Computed values

RhGeO4 (Cmmm) was studied in DFT (r2SCAN), where its shear modulus equals 115 GPa and its Young's modulus equals 299 GPa.
Within DFT (r2SCAN), MnCoGe (Pnma) is found to have a shear modulus of 64 GPa and a Young's modulus of 169 GPa.
Within DFT (r2SCAN), Cr2CN (P-6m2) is found to have a shear modulus of 279 GPa and a Young's modulus of 668 GPa.
Ti16Ge5N12 (P-6m2) was studied in DFT-PBEsol, where its shear modulus equals 131 GPa and its Young's modulus equals 328 GPa.
LaMgAgAs2 (P3m1) was studied in r²SCAN+rVV10, where its shear modulus equals 39 GPa and its Young's modulus equals 99 GPa.
Within r²SCAN+rVV10, Cs4Ni2Te5S (P1) is found to have a shear modulus of 8 GPa and a Young's modulus of 21 GPa.
Within DFT (r2SCAN), CuBO2 (I-42d) is found to have a shear modulus of 80 GPa and a Young's modulus of 214 GPa.
Within DFT (r2SCAN), alpha-manganese telluride is found to have a shear modulus of 25 GPa and a Young's modulus of 65 GPa. As measured, MnTe (F-43m) has a Young's modulus of 34 GPa (film, nanoindentation on the).
HfZr3O8 (P-42m) was studied in DFT (r2SCAN), where its shear modulus equals 66 GPa and its Young's modulus equals 178 GPa.
Within DFT (r2SCAN), Be15Al4O21 (Cm) is found to have a shear modulus of 156 GPa and a Young's modulus of 376 GPa.
InGa3Sb4 (P-43m) was studied in r²SCAN+rVV10, where its shear modulus equals 30 GPa and its Young's modulus equals 77 GPa.
K3Ir9In3Sn8 (R32) was studied in DFT (r2SCAN), where its shear modulus equals 22 GPa and its Young's modulus equals 56 GPa.